In4C2SSe [#82]; DFT (r2SCAN); volume per atom 21 A^3/atom
TiSi3O8 [#65]; vdW-DF2; volume per atom 9 A^3/atom
Rb3KH4 [#65]; hybrid DFT (HSE06); volume per atom 26 A^3/atom
TaAgAl [#74]; EAM (force field); volume per atom 17 A^3/atom
LaInSe2 [#31]; DFT-LDA; volume per atom 25 A^3/atom
Pb3CdSe3Te [R3m]; GFN1-xTB (tight binding); volume per atom 27 A^3/atom
NbSi3C4 [#156]; MACE-MPA-0 (machine-learned potential); volume per atom 12 A^3/atom
Ba2As [Fm-3m]; rSCAN; volume per atom 41 A^3/atom [experiment: Ba2As (I4/mmm): volume = 38.07 Å³/atom (diffraction)]
AuZn [#51]; DFT (PBEsol); volume per atom 15 A^3/atom [experiment: AuZn (Pm-3m): volume = 16.23 Å³/atom (diffraction)]
YCuOSe [P4/nmm], at 5 GPa; AM05; volume per atom 15 A^3/atom
Li2SnGeSe2S2 [#8]; hybrid DFT (HSE06); volume per atom 23 A^3/atom
LiLuPtSn [#216]; HISS+SOC; volume per atom 18 A^3/atom